First-principles data

compound; symmetry; system; method; result; measured
Ir4Sb3AsTe4; Cm; -; GGA-PBEsol; formation energy per atom -0.4 eV atom⁻¹; -
CuNO3; R-3c; -; HSE; "computed minimum direct energy gap 2.059 eV; directionally averaged hole effective mass (harmonic mean) 3.294 m₀"; -
Ti2Zn; #194; -; LDA; atomic volume 15 Å^3/atom; -
SiBiS3; #162; -; LC-ωPBE; computed minimum direct energy gap 6.356 eV; -
Na3AuS2; #167; -; GGA-PBEsol; "minimum optical phonon frequency ω_min at the Γ point (imaginary modes negative) 56.53 1/cm; direction-averaged optical dielectric constant 4.392; n_∞ (orientational average) 2.096; birefringence (n_e − n_o) 0.429"; -
MgCN2; R-3m; -; vdW-DF3-opt1; atomic volume 11 Å^3/atom; -
delafossite PdCoO2; -; +1.2% (0001) biaxial strain; HSE; computed band-gap energy 0.0 eV; unstrained PdCoO2 (R-3m): band gap 0 eV (a metal, no gap)
MnTiF6; Fm-3m; -2% uniaxial strain along [111]; r²SCAN; net magnetization 0.6 Bohr magnetons per atom; -
Co2Al2SiGe; #74; -; SevenNet-l3i5 (machine-learned potential); "polycrystalline transverse sound velocity 2.475 km/s; elastic-constant Debye temperature T_D 346.3 K"; -
MgZr3; P-6m2; -; GGA-PBEsol; elastic-constant Debye temperature T_D 248.6 K; -
AgNi2In; #194; fixed MgNi2In cell; r²SCAN; electron-phonon resistivity at 300 K 12 micro-ohm cm; -
TiNbTa4; #216; -; MS1; computed band-gap energy 0.0 eV; -